Simulation summary

α-Ti [P63/mmc], +1% uniaxial strain along [1-100] by DFT (PBE) -> electronic density of states near the Fermi level (within about 0.2 eV) 1.094 states/eV per atom, strain energy 0.661 meV per atom, longitudinal stress in uniaxial tension (+) or compression (−) 1.155 GPa
ScIn₂AlO₆ [R3, No. 146], -1.2% biaxial strain in the (0001) plane by MACE-MPA-0+D3(BJ) (machine-learned potential) -> strain energy 3.827 meV per atom, mean in-plane stress σ_∥ (positive = tensile) -4.520 GPa
Fe₆CoNi [P4/mmm, No. 123] by MACE-MPA-0 (machine-learned potential) -> Voigt–Reuss–Hill shear modulus 87.44 GPa, aggregate Young's modulus Y (VRH) 228.4 GPa, C11 342.9 GPa, C12 83.76 GPa, C13 162.7 GPa, C33 260.4 GPa
Sc₃GaO₆ [R3, No. 146], +3% biaxial strain in the (11-20) plane, other dimensions held by PBEsol0 -> calculated band gap E_g 6.50 eV
TaSi₃C₄ [P3m1, No. 156] by PET-MAD-S 1.6 (machine-learned potential) -> V/N 11.3 A^3/atom
ordered W₀.₂₅Mo₀.₇₅Te₂ [P6̄m2, No. 187], +3% uniaxial strain along [0001], other dimensions held by HSE06@PBE -> calculated band gap E_g 1.15 eV
ordered Si₀.₅Ge₀.₂₅Sn₀.₂₅ [P3m1, No. 156], +3% uniaxial strain along [11-20] by GFN1-xTB (tight binding) -> strain energy 5.232 meV per atom, longitudinal stress in uniaxial tension (+) or compression (−) 2.190 GPa
cubic SrTiO₃, +2% biaxial strain in the (111) plane, other dimensions held by RPBE -> strain energy 11.37 meV per atom, mean in-plane stress σ_∥ (positive = tensile) 6.891 GPa
GeBiSbTe₄, isolated sheet, +2.4% biaxial strain in its plane by HSE06 hybrid DFT (remark: doubtful) -> electron affinity (EA) 5.30 eV
PbWS₂Se₂ [P2/m, No. 10] by PET-OMat-S (machine-learned potential) (remark: doubtful: it includes the strain energy of another functional's geometry) -> E_f -0.25 eV per atom
3R-WS₂ [R3m, No. 160], -0.75% biaxial strain in the (0001) plane by r2SCAN+D3(BJ) -> direction-averaged hole mass m_h (harmonic mean) 0.671 m_0, strain energy 2.001 meV per atom, mean in-plane stress σ_∥ (positive = tensile) -2.403 GPa [experiment: WS2 (single layer, P63/mmc): hole mass 0.4 m_e (monolayer, film, 110 K, ARPES)]
HfVN₂ [P4/mmm, No. 123], -1.2% uniaxial strain along [100] by MACE-MPA-0 (machine-learned potential) (remark: not the ground state) -> strain energy 1.475 meV per atom, longitudinal stress in uniaxial tension (+) or compression (−) -3.765 GPa